Simulation summary

* TaRhPt2 (P4/mmm, tetragonal): PET-OMAD-S (machine-learned potential) (remark: without LO-TO splitting) top zone-centre optical mode 191 cm⁻¹
* Mg2CdZn2Se5 (I-4m2): PBEsol softest optical mode frequency at q = 0 (negative if unstable) 35.50 cm⁻¹, relative permittivity εr (electronic contribution, averaged over directions) 6.248, static refractive index n(0) averaged over directions 2.500
* Mg2Pb2SnS5 (R3m, rhombohedral), uniaxial [0001] strain of +1.2%: PBEsol E(ε) − E(0) 0.735 meV/atom, uniaxial stress (tension positive) 0.901 GPa
* rhombohedral perovskite potassium niobate, uniaxial [11-20] strain of +1.5%: r2SCAN (remark: without LO-TO splitting) top zone-centre optical mode 606 cm⁻¹; vs measured: unstrained KNbO3 (R3m): highest zone-centre phonon = 600 cm⁻¹ (A1(TO) frequency)
* ordered Ta0.5Nb0.5TiC (P3m1, trigonal), lattice fixed to that of TaNbMo2C2: r2SCAN electronic DOS in a window of about ±0.2 eV centered on the Fermi energy 0.888 states/eV per atom, direction-averaged Drude plasma frequency 4.346 eV, in-plane Drude plasma frequency 4.303 eV, c-axis unscreened plasma energy 4.430 eV, mean ρ0 × λ over crystal directions 8.547 10⁻¹⁶ Ω m², resistivity–mean free path product in the basal plane 8.696 10⁻¹⁶ Ω m²
* B2 ZnMn (Pm-3m, cubic): HSE06 calculated VBM–CBM gap 0.00 eV
* cobalt aluminide (P2_13, cubic): EAM (force field) softest optical mode frequency at q = 0 (negative if unstable) 66.87 cm⁻¹
* lutetium niobate (F-43m, cubic): DD-RSH-CAM calculated minimum direct band gap 9.020 eV